ordered Mg0.4Zn0.6Se (I-4m2) by PET-MAD-S 1.6 (machine-learned potential) → V/N 24 A^3/atom
U4Ir4TlIn (P4/m) by PBEsol → V/N 20 A^3/atom
Zr2WGe2 (P4/mbm) by PBEsol → V/N 17 A^3/atom
Ta-Fe-Ir compound Ta3FeIr4 (Cmmm) by PBEsol → V/N 15 A^3/atom
ordered Pt3Si0.75Ge0.25 (P-42m) by PET-OMat-S (machine-learned potential) → V/N 15 A^3/atom
tin sulfide (SnS2) (P42/nmc) by LDA → V/N 24 A^3/atom
Hf-Ni-Zn compound Hf2Ni2Zn3 (C2/m) by PET-OMat-S (machine-learned potential) → V/N 15 A^3/atom
W-Rh-Al compound WRhAl2 (Cmmm) by r2SCAN → V/N 14 A^3/atom
Pt-Zn-Ga compound Pt4Zn3Ga (Fmmm) by PBEsol → V/N 14 A^3/atom
ordered Bi2S0.5Se2.5 (Cm) by r2SCAN+D3(BJ) → V/N 29 A^3/atom
MgZn3O4 (P21/m) by rigid-ion Morse (force field) → V/N 9 A^3/atom
Rb2Al2Se3S (P1) by PBEsol → V/N 30 A^3/atom
zirconium titanium tantalum nitride (Zr3Ti3Ta2N2) (Fmmm) by SevenNet-l3i5 (machine-learned potential) → V/N 17 A^3/atom
Co8InGaAl6 (Fmmm) by PET-OMat-S (machine-learned potential) → V/N 12 A^3/atom
Mn-Ag-Pt compound MnAg4Pt4 (Cm) by PBEsol → V/N 15 A^3/atom
Mg-Rh compound Mg2Rh (P-62m) by r2SCAN → V/N 17 A^3/atom
barium gallium fluoride (BaGaF5) (C2/c) by SevenNet-l3i5 (machine-learned potential) → V/N 18 A^3/atom; vs measured: BaGaF5 (P212121): volume 14.02 Å³/atom (diffraction)
Ir3Cu2 (R-3m) by PBEsol → V/N 13 A^3/atom
KCN5O2 (Cc) by HSE06 → V/N 15 A^3/atom
Zr-Pd-Pt-In compound Zr4Pd3PtIn8 (I4/mmm) by r2SCAN → V/N 20 A^3/atom
MnNa2Br2Cl2 (Pmm2) by r2SCAN → V/N 26 A^3/atom
terbium platinum antimonide (TbPtSb) (F-43m) by r2SCAN → V/N 24 A^3/atom
Sc4As2SbSe (P2/m) by PBEsol → V/N 21 A^3/atom
Tl3ClBr2 (P-3m1) by r2SCAN → V/N 36 A^3/atom